SnCdSe2 (Pmmn) by rVV10 → R at 589 nm 50.61 %, optical constant n at 589 nm 4.109, optical constant n at 193 nm 1.254, absorption index k at 193 nm 1.665
FeCr2S4 (C2/m), at 3 GPa by r2SCAN meta-GGA → volume 13.2 Å3/atom; vs measured: FeCr2S4 (Fd-3m) at ambient pressure: volume = 17.85 Å³/atom (diffraction)
trigonal SnZrHfBa3O9 (P3m1, trigonal) by MACE-MPA-0+D3(BJ) (machine-learned potential) → lowest zone-centre optic mode frequency (negative when imaginary) 88.87 cm-1
In4Al2NSbAs4 (Pm), +1% uniaxial strain along [100] by GGA-PBEsol → volume 24.9 Å3/atom
rhombohedral Y4Sr2BaO9 (R3, rhombohedral) by DFT-LDA → calculated electronic band gap 3.51 eV
trigonal InVSbF6 (P3, trigonal) by N12-SX → maximum site-projected spin moment 2.684 μ_B
trigonal GaBP2 (P3m1, trigonal), biaxially strained by -1.5% in the (0001) plane by r2SCAN meta-GGA → volume 15.4 Å3/atom
tetragonal Ga3BN2P2 (P-4m2, tetragonal) by AM05 (remark: doubtful: the gap is so narrow that the bands may be inverted) → me* 0.15 m_0
tetragonal Ru4Nb5Hf3 (I4/mmm, tetragonal), uniaxially strained by +1% along [001] by r2SCAN+D3(BJ)-ATM+SOC → volume 17.2 Å3/atom
monoclinic SrSi4O9 (C2, monoclinic) by WC (remark: doubtful: it includes the strain energy of another functional's geometry) → ΔHf -2.84 eV per atom
cubic GaCu2Mg (Fm-3m, cubic) by mBEEF → volume 13.5 Å3/atom
TaCo (Cmcm) by PBEsol+DMFT → maximum long-time d-shell magnetic moment in the paramagnetic phase 0.096 μ_B, max. instantaneous d moment 1.436 μ_B, quasiparticle mass renormalization 1.180